Computed values

Compound, Symmetry, Functional, Volume [Å³/atom], experimental value
orthorhombic strontium silicide (SrSi), Cmcm, PBE+D3(BJ), 26.6, volume = 27.64 Å³/atom (diffraction)